Simulation summary

| compound | symmetry | system | theory | remark | calculated band gap [eV] | experiment |
|---|---|---|---|---|---|---|
| Nb₂CN | Imm2, #44 | (100) surface, 4.5 Å slab | r2SCAN | - | 0.0 | - |
| ordered Sc₀.₈Ga₀.₂N | Immm, #71 | - | HSE06 | - | 1.5 | - |
| PuGa2 | Fd-3m | - | LDA | - | 0.0 | - |
| FeCoGa | I4mm, #107 | (100) surface, 4.3 Å slab | HSE12s | - | 0.0 | - |
| PtPd₃Cu₃ | R3̄, #148 | - | PBEsol+DMFT | - | 0.0 | - |
| Zn4P2SbAs5 | Cm | - | HSE06 | - | 0.6 | - |
| V₃Ru₅ | Pbam, #55 | (100) surface, 5.2 Å slab | HSE06 | - | 0.0 | - |
| Sn₃S₅Se | P31m, #157 | 2D sheet, layer number N = 1 | HSE06+D3 | - | 2.3 | - |
| VMo₄GeSi₂ | I4/mcm, #140 | - | HSEsol | - | 0.0 | - |
| Sr₂Li₂CuAgO₄ | C2, #5 | - | DD-r2SCANH | - | 3.9 | - |
| ScIn₃GaN₅ | R3m, #160 | (112̄0) surface, 6.9 Å slab | HSE06 | - | 1.8 | - |
| LaRhGa | P6̄2m, #189 | (101̄0) surface, 6.1 Å slab | r2SCAN+SOC | - | 0.0 | - |
| ordered Hf₀.₅Ti₀.₅Se₂ | Imma, #74 | (110) surface, 12.9 Å slab | HISS | - | 1.0 | - |
| In4SbTe3 | I4/mmm | (100) surface, 15.3 Å film | HSE06 | - | 0.0 | - |
| ThCrS₃ | Pnma, #62 | (100) surface, 10.6 Å slab | PBEsol | not the ground state | 0.0 | - |
| Ru₄RhAl₅ | P4/m, #83 | (101) surface, 10.8 Å slab | HSE06 | - | 0.0 | - |
| anti-K2NiF4-type K₄OBr₂ | - | - | vdW-DF2 | - | 0.7 | - |
| BaRuV₂O₈ | P3̄m1, #164 | (101̄0) surface, 9.5 Å slab | r2SCAN | - | 0.0 | - |
| Ca₂CuO₂Cl₂ | I4/mmm, #139 | (100) surface, 9.6 Å slab | HSE06 | - | 0.0 | bulk Ca2CuO2Cl2 (I4/mmm): band gap 2.0 eV (single crystal, 77 K, scanning tunnelling spectroscopy) |
| Ta₂AlC | Cmcm, #63 | - | HSE06 | - | 0.0 | Ta2AlC (211 MAX phase, P63/mmc): band gap 0 eV (a metal, no gap) |
| KCuSi₂ | P4/mmm, #123 | - | PBEsol0 | - | 1.5 | - |
| URe₃O₁₂ | Im3̄m, #229 | - | HSE06 | - | 0.0 | - |
| SrPd₂Si₂ | I4/mmm, #139 | (100) surface, 10.7 Å slab | HSEsol | - | 0.0 | - |
| Cd₃Hg₂Se₂Te₃ | Cm, #8 | - | HSEsol | - | 0.6 | - |
| Sc₂ZrN₃ | - | thin (001)-oriented layer, ~10 Å slab cut parallel to {110} of the cubic parent structure, with In occupying the outermost Sc sites | HISS | - | 0.0 | - |
| Au₃Al₂ | Pnma, #62 | (100) surface, 6.0 Å slab | HSE06 | - | 0.0 | - |
| PdTeO₃ | C2/m, #12 | - | rVV10 | - | 0.8 | - |
| TiCo₆Si₆ | P6/mmm, #191 | (101̄1) surface, 3.6 Å slab | r2SCAN | - | 0.0 | - |
| Ba₂MgS₂I₂ | I4/mmm, #139 | (100) surface, 9.9 Å slab | HSE06 | - | 3.6 | - |
| Co₂PdNi | P6̄m2, #187 | (112̄0) surface, 3.8 Å slab | HISS | - | 0.0 | - |
| Sr₅MgIn₄ | P4/mmm, #123 | (110) surface, 11.4 Å slab | HSE12s | - | 0.0 | - |
| Co3CuAl4 | P2/m | (110) surface, 4.6 Å film | HSE06 | - | 0.0 | - |